Crystal & Symmetry & Theory & Density of states within about 0.2 eV of the Fermi level [states/eV per atom] & Mean Fermi velocity [10⁵ m/s] & Drude plasma energy (mean over directions) [eV] & Resistivity times mean free path, ρλ (mean over directions) [10⁻¹⁶ Ω m²] & experimental value \\
\hline
Pt & Fm-3m & LDA & 1.847 & 4.250 & 8.728 & 3.488 & plasma energy 5.15 eV (Drude fit by eye to infrared optical constants) \\